First-principles data

| Formula | Symmetry | System | Functional | Remark | Result | experiment |
|---|---|---|---|---|---|---|
| CuB4O7 | Cmcm | - | r2SCAN+U | without LO-TO splitting | top zone-centre optical mode 1217 cm^-1 | - |
| Al1 Ca3 Pt3 | Cmcm, orthorhombic | - | the Boltzmann equation for a metal (on r2SCAN's electron-phonon coupling, with PBEsol's spin-orbit correction) | - | electron MFP at 300 K (r²SCAN, incl. SOC correction if any) 9.2 nm; r2SCAN electron-phonon resistivity at 300 K, SOC-corrected where applicable 28.58 uOhm cm; line resistivity at 8 nm linewidth and 300 K (square cross-section, r2SCAN with any spin-orbit coupling correction) 26.4 uOhm cm; Drude relaxation time at 300 K (r2SCAN, with any spin-orbit correction) 17.8 fs; ρ_max/ρ_min over directions (r2SCAN, SOC-corrected where applicable) 3.99; ρ_ph(300 K) along the best-conducting direction (r2SCAN, SOC-corrected where applicable) 15.73 uOhm cm | - |
| Hf1 K2 Te3 | C2/m, monoclinic | - | HSE06 | - | lattice contribution to the a-axis thermal conductivity at 300 K (HSE06 + BTE) 0.84 W/mK; κ_L along b at 300 K (BTE, HSE06) 0.69 W/mK; HSE06 lattice thermal conductivity κ_lat in the c direction at 300 K from the phonon Boltzmann equation 0.54 W/mK; phonon mean free path at 50% cumulative lattice thermal conductivity at 300 K (BTE, HSE06) 11.4 nm; direction-averaged LTC in the isotopically pure limit at 300 K (phonon BTE at the HSE06 level) 0.68 W/mK; Γ_4ph/Γ_total of heat-carrying modes (300 K, BTE, HSE06) 15.9 % | - |
| Hf4N5 | I4/m | (001) surface | r2SCAN | - | specific surface energy 1.40 J/m² | - |
| Li1 N3 Si2 | Cmc2₁, orthorhombic | - | HSE06 | - | volume per atom 9.7 A^3/atom | - |
| NaClO3 | P213 | - | r2SCAN | - | volume per atom 14.0 A^3/atom | volume = 14.05 Å³/atom (diffraction) |
| N4 Sc2 Zr3 | P3̄m1, trigonal | - | r2SCAN | - | largest atomic magnetic moment 0.11 μB; net magnetization 0.00 T; Fermi-level spin polarization magnitude 0.00 %; min(E_non-FM) − E_FM -27.3 meV per magnetic atom | - |
| Al1 Nb3 O9 (001) surface | Pmc2₁, orthorhombic | - | r2SCAN | may be polar | specific surface energy 0.69 J/m² | - |
| B1 Ca3 O3 P1 (101̄3) surface | P6₃/mmc, hexagonal | - | r2SCAN+rVV10 | may be polar | specific surface energy 1.15 J/m² | - |
| Ag2 Ba2 Sn1 | Immm, orthorhombic | - | r2SCAN | - | calculated density 6.51 g/cm^3; E_hull (compound itself excluded from the hull) 24 meV per atom; E_coh 3.10 eV atom⁻¹; density of states at the Fermi level 0.17 per eV per atom | - |
| C2 Nb1 Ti1 | R3̄m, rhombohedral | - | phonons alone in r2SCAN, at 300 K | - | electron MFP at 300 K 5.5 nm; ρ_ph(300 K) 18.73 uOhm cm | - |
| Mg8 O16 V5 | P1̄, triclinic | - | r2SCAN+U | - | net spin moment 0.00 μB/atom | - |
| mullite-type Bi₂Fe₄O₉ | - | - | Boltzmann equation in r2SCAN+U | without scattering by spins | r2SCAN+U anisotropy ratio (max/min) of the lattice thermal conductivity at 300 K 1.34; lowest directional κ_L at 300 K (r²SCAN+U) 3.14 W/mK; average lattice thermal conductivity at 300 K from the Boltzmann transport equation with r2SCAN+U 3.72 W/mK | - |
| monoclinic Cu₂SiS₃ | - | temperature: 300, mass of: S, mass: 127.6 | Boltzmann equation in r2SCAN, with S's mass set to 127.6 | - | off-diagonal share of the phonon thermal conductivity at 300 K from r2SCAN Boltzmann transport with one atomic species assigned a different mass 3.38 %; four-phonon contribution to the total scattering rate of heat-carrying phonons at 300 K with one element's mass modified (BTE, r2SCAN) 11.0 %; phonon mean free path at 50% cumulative lattice thermal conductivity at 300 K (BTE, r2SCAN, one element's mass changed) 122.7 nm; r2SCAN phonon thermal conductivity in the a direction at 300 K from Boltzmann transport theory with one element's mass artificially altered 4.70 W/mK; b-axis lattice thermal conductivity at 300 K (BTE, r2SCAN) with the atomic mass of one element changed 4.16 W/mK; c-axis lattice thermal conductivity at 300 K from the Boltzmann transport equation in r2SCAN with the atomic mass of one element altered 4.93 W/mK | - |
| Au1 Pd2 | Immm, orthorhombic | - | r2SCAN | - | modulus of rigidity (G) 39 GPa; Young's modulus 110 GPa | - |
| TiAs | P63/mmc | - | r2SCAN, from the Fermi surface | - | mean plasma frequency 2.57 eV | - |
| Cd1 O8 Zn7 | P3m1, trigonal | - | HSE06 | - | net spin moment 0.00 μB/atom | - |
| Ga1 Mg2 O6 Sb1 | R3, rhombohedral | - | HSE06 | - | calculated band gap 4.46 eV | - |
| RuIr2Te6 | C2/m | (20-1) surface | r2SCAN | - | WF 5.06 eV | - |
| rock-salt RaSe | Fm3̄m, cubic | - | time-dependent r2SCAN | - | energy of the dominant peak in the electron energy-loss spectrum from time-dependent DFT 22.6 eV | - |
| Al2 C1 Te1 | I4̄2d, tetragonal | - | HSE06 | - | calculated direct gap E_g^dir 1.40 eV | - |
| CuZn2(AsO4)2 | P-1 | - | r2SCAN+U | - | calculated direct gap E_g^dir 2.35 eV | - |
| rock-salt LaO | - | - | phonons alone in PBEsol, at 300 K | - | electron MFP at 300 K 6.0 nm | - |
| Al1 Se1 | P6₃/mmc, hexagonal | - | AMSET without the carriers' screening of phonons (r2SCAN's bands fitted to HSE06's, with spin-orbit coupling) | - | POP share of the total electron scattering rate at 600 K (pure crystal) 88 %; best-to-worst-axis S²σ ratio at 600 K from AMSET, at the electron concentration that maximizes the best-axis S²σ 1.2; n-type PF_max at 600 K (AMSET, best axis) 22.5 μW/(cm K²); AMSET n-type conductivity at 600 K for n = 10¹⁹ cm⁻³ 52 S/cm; μ_e (n = 10¹⁹ cm⁻³, 600 K, AMSET) 33 cm2/V·s | - |